Simulation summary

| Compound | Symmetry | expt. | Method | Remark | Result |
|---|---|---|---|---|---|
| Sm3Co2Ge3 | Cmcm | - | r2SCAN meta-GGA | 4f moments left out | maximum magnetic moment on an individual atom 1.43 Bohr magnetons; saturation magnetic polarisation Js 0.00 T; absolute spin polarisation at the Fermi level 0.00 %; ferromagnetic stabilization energy relative to the lowest competing magnetic order -9 meV per magnetic atom |
| AlV | Cmmm, orthorhombic | - | r2SCAN meta-GGA | - | maximum magnetic moment on an individual atom 1.55 Bohr magnetons; saturation magnetic polarisation Js 0.00 T; absolute spin polarisation at the Fermi level 0.00 %; ferromagnetic stabilization energy relative to the lowest competing magnetic order -58 meV per magnetic atom |
| Ti2NbZn | F-43m | - | r2SCAN meta-GGA | the magnetic order is undecided | maximum magnetic moment on an individual atom 1.26 Bohr magnetons; saturation magnetic polarisation Js 0.43 T; absolute spin polarisation at the Fermi level 9 %; ferromagnetic stabilization energy relative to the lowest competing magnetic order 2 meV per magnetic atom |
| La3PN5 | I4/mcm, tetragonal | - | r2SCAN+rVV10 | - | maximum magnetic moment on an individual atom 0.38 Bohr magnetons; saturation magnetic polarisation Js 0.09 T; absolute spin polarisation at the Fermi level 81 %; ferromagnetic stabilization energy relative to the lowest competing magnetic order 17 meV per magnetic atom |
| AuNb | P4/nmm, tetragonal | - | r2SCAN meta-GGA | the magnetic order is undecided | maximum magnetic moment on an individual atom 0.40 Bohr magnetons; saturation magnetic polarisation Js 0.00 T; absolute spin polarisation at the Fermi level 0.00 %; ferromagnetic stabilization energy relative to the lowest competing magnetic order -3 meV per magnetic atom |
| MnScSi | P-62m, hexagonal | - | r2SCAN meta-GGA | - | maximum magnetic moment on an individual atom 3.38 Bohr magnetons; saturation magnetic polarisation Js 0.00 T; absolute spin polarisation at the Fermi level 0.00 %; ferromagnetic stabilization energy relative to the lowest competing magnetic order -71 meV per magnetic atom |
| Sr10MnRu4O20 | I4/m | - | r2SCAN meta-GGA | the magnetic order is undecided | maximum magnetic moment on an individual atom 3.13 Bohr magnetons; saturation magnetic polarisation Js 0.32 T; ferromagnetic stabilization energy relative to the lowest competing magnetic order 2 meV per magnetic atom |
| Ru2O5 | C2/c, monoclinic | - | r2SCAN meta-GGA | - | maximum magnetic moment on an individual atom 0.96 Bohr magnetons; saturation magnetic polarisation Js 0.00 T; absolute spin polarisation at the Fermi level 0.00 %; ferromagnetic stabilization energy relative to the lowest competing magnetic order -105.3 meV per magnetic atom |
| Ti6PtIn | Pm-3 | - | r2SCAN meta-GGA | the magnetic order is undecided | maximum magnetic moment on an individual atom 0.31 Bohr magnetons; saturation magnetic polarisation Js 0.00 T; absolute spin polarisation at the Fermi level 0.00 %; ferromagnetic stabilization energy relative to the lowest competing magnetic order -3 meV per magnetic atom |
| AlTa3C | Pm-3m, cubic | - | r2SCAN meta-GGA | the magnetic order is undecided | maximum magnetic moment on an individual atom 0.14 Bohr magnetons; saturation magnetic polarisation Js 0.17 T; absolute spin polarisation at the Fermi level 4 %; ferromagnetic stabilization energy relative to the lowest competing magnetic order 3 meV per magnetic atom |
| Mn8Ge | Fmmm, orthorhombic | - | r2SCAN meta-GGA | the magnetic order is undecided | maximum magnetic moment on an individual atom 3.80 Bohr magnetons; saturation magnetic polarisation Js 0.00 T; absolute spin polarisation at the Fermi level 0.00 % |
| Ni5Co2Hf2 | C2/m, monoclinic | - | r2SCAN meta-GGA | the magnetic order is undecided | maximum magnetic moment on an individual atom 1.62 Bohr magnetons; saturation magnetic polarisation Js 0.00 T; absolute spin polarisation at the Fermi level 0.00 %; ferromagnetic stabilization energy relative to the lowest competing magnetic order -2 meV per magnetic atom |
| V6SnO12 | R-3, rhombohedral | - | r2SCAN+U | the magnetic order is undecided | maximum magnetic moment on an individual atom 1.36 Bohr magnetons; saturation magnetic polarisation Js 0.61 T; absolute spin polarisation at the Fermi level 100 %; ferromagnetic stabilization energy relative to the lowest competing magnetic order 1 meV per magnetic atom |
| Gd3InO6 | R-3 | - | r2SCAN meta-GGA | - | maximum magnetic moment on an individual atom 6.85 Bohr magnetons; saturation magnetic polarisation Js 0.00 T; ferromagnetic stabilization energy relative to the lowest competing magnetic order -4 meV per magnetic atom |
| Ti5Te4 | I4/m, tetragonal | - | r2SCAN meta-GGA | - | maximum magnetic moment on an individual atom 1.19 Bohr magnetons; saturation magnetic polarisation Js 0.00 T; absolute spin polarisation at the Fermi level 0.00 %; ferromagnetic stabilization energy relative to the lowest competing magnetic order -52 meV per magnetic atom |
| Rb2MnF5 | P4/mmm | ordered moment = 3.3 μB (for Mn, give or take 0.1, by neutron diffraction, on a powder) | r2SCAN+U | - | maximum magnetic moment on an individual atom 3.28 Bohr magnetons; saturation magnetic polarisation Js 0.00 T; ferromagnetic stabilization energy relative to the lowest competing magnetic order -44 meV per magnetic atom |
| Co2Fe2Ge | R-3m, rhombohedral | - | r2SCAN meta-GGA | - | maximum magnetic moment on an individual atom 2.85 Bohr magnetons; saturation magnetic polarisation Js 1.72 T; absolute spin polarisation at the Fermi level 24 %; ferromagnetic stabilization energy relative to the lowest competing magnetic order 133 meV per magnetic atom |
| ZnCo2Zr2 | P4/mbm, tetragonal | - | r2SCAN meta-GGA | - | maximum magnetic moment on an individual atom 1.19 Bohr magnetons; saturation magnetic polarisation Js 0.00 T; absolute spin polarisation at the Fermi level 0.00 %; ferromagnetic stabilization energy relative to the lowest competing magnetic order -10 meV per magnetic atom |
| Ga5Mn2Ti | I4/mmm, tetragonal | - | r2SCAN meta-GGA | - | maximum magnetic moment on an individual atom 3.14 Bohr magnetons; saturation magnetic polarisation Js 0.59 T; absolute spin polarisation at the Fermi level 20 %; ferromagnetic stabilization energy relative to the lowest competing magnetic order 14 meV per magnetic atom |
| Hf2Ag3F14 | C2/m, monoclinic | - | r2SCAN meta-GGA | - | maximum magnetic moment on an individual atom 0.62 Bohr magnetons; saturation magnetic polarisation Js 0.00 T; ferromagnetic stabilization energy relative to the lowest competing magnetic order -96 meV per magnetic atom |
| VMg4O5 | I4/mmm, tetragonal | - | r2SCAN+U | - | maximum magnetic moment on an individual atom 2.17 Bohr magnetons; saturation magnetic polarisation Js 0.00 T; ferromagnetic stabilization energy relative to the lowest competing magnetic order -208 meV per magnetic atom |
| Ga2FeMn | P4/mmm, tetragonal | - | r2SCAN meta-GGA | - | maximum magnetic moment on an individual atom 3.35 Bohr magnetons; saturation magnetic polarisation Js 0.16 T; absolute spin polarisation at the Fermi level 2 %; ferromagnetic stabilization energy relative to the lowest competing magnetic order -93 meV per magnetic atom |
| CrCu6O8 | P-1, triclinic | - | r2SCAN meta-GGA | - | maximum magnetic moment on an individual atom 2.13 Bohr magnetons; saturation magnetic polarisation Js 0.00 T; ferromagnetic stabilization energy relative to the lowest competing magnetic order -7 meV per magnetic atom |
| Co2Sc2O3S2 | Imm2 | - | r2SCAN meta-GGA | - | maximum magnetic moment on an individual atom 2.24 Bohr magnetons; saturation magnetic polarisation Js 0.00 T; absolute spin polarisation at the Fermi level 0.00 %; ferromagnetic stabilization energy relative to the lowest competing magnetic order -11 meV per magnetic atom |